Simulation summary

## AgInSe2 [R3m], (11-20) surface, 8.6 Å film
HSE03 results
computed lowest direct band-gap energy E_dir: 1.355 eV
experiment: bulk AgInSe2 (I-42d): band gap 1.18 eV

## monoclinic Cu1 Sc1 Sr1 Te3 [P21/m, monoclinic], (010) surface, 6.3 Å film
r2SCAN meta-GGA results
computed lowest direct band-gap energy E_dir: 0.730 eV

## strontium pyrovanadate (Sr2V2O7), film with its surfaces parallel to the (110) planes, about 12 Å thick (on the ordered crystal's own axes)
r2SCAN meta-GGA results
computed lowest direct band-gap energy E_dir: 3.759 eV

## orthorhombic Cu1 O2 Rb1 [Cmcm, orthorhombic]
HSE06 hybrid DFT results
computed lowest direct band-gap energy E_dir: 3.455 eV

## rhombohedral Cd2 Hg1 Mg1 Te4 [R3m, rhombohedral], (11-20) surface, 9.2 Å film
HSE06 hybrid DFT results
computed lowest direct band-gap energy E_dir: 2.061 eV

## monoclinic Al2 K1 Nb1 O6 [C2/c, monoclinic], (001) surface, 11.3 Å film
HSE06 hybrid DFT results
computed lowest direct band-gap energy E_dir: 3.867 eV

## monoclinic zirconium titanate (ZrTiO4) [C2/m, monoclinic]
r2SCAN meta-GGA results
computed lowest direct band-gap energy E_dir: 3.420 eV
experiment: ZrTiO4 (alloy, Pbcn): band gap 3.65 eV (diffuse reflectance at room temperature)

## rhombohedral Al4 As1 In1 P4 [R3m, rhombohedral], (11-20) surface, 5.9 Å film
HISS results
computed lowest direct band-gap energy E_dir: 1.394 eV

## tetragonal Ge1 O6 Ti2 [P42/mnm, tetragonal], (001) surface, 13.2 Å film
HSE06 hybrid DFT results
computed lowest direct band-gap energy E_dir: 3.072 eV

## BaLaNO [R3m], (11-20) surface, 7.5 Å film
HISS results
computed lowest direct band-gap energy E_dir: 1.943 eV

## MgAl2GeN4 [I-42m], (100) surface, 11.3 Å film
N12-SX results
computed lowest direct band-gap energy E_dir: 1.007 eV

## tetragonal Cu1 Mg1 P1 [P4/nmm, tetragonal], (001) surface, 6.1 Å film
sX-LDA results
computed lowest direct band-gap energy E_dir: 0.667 eV

## LaO2 [Immm], (010) surface, 13.2 Å film
HSE06 hybrid DFT results
computed lowest direct band-gap energy E_dir: 4.681 eV

## monoclinic Bi1 Lu1 O4 [P2/c, monoclinic], (001) surface, 10.8 Å film
HSE06 hybrid DFT results
computed lowest direct band-gap energy E_dir: 2.439 eV

## orthorhombic Ge1 O8 Si1 Sn2 [Imm2, orthorhombic], (010) surface, 9.7 Å film
WC results
computed lowest direct band-gap energy E_dir: 0.937 eV

## monoclinic As1 Ru1 Sb1 [P21/c, monoclinic], (010) surface, 16.1 Å film
DFT (PBEsol) results
remark: doubtful: the gap is so narrow that the bands may be crossed or inverted
computed lowest direct band-gap energy E_dir: 0.141 eV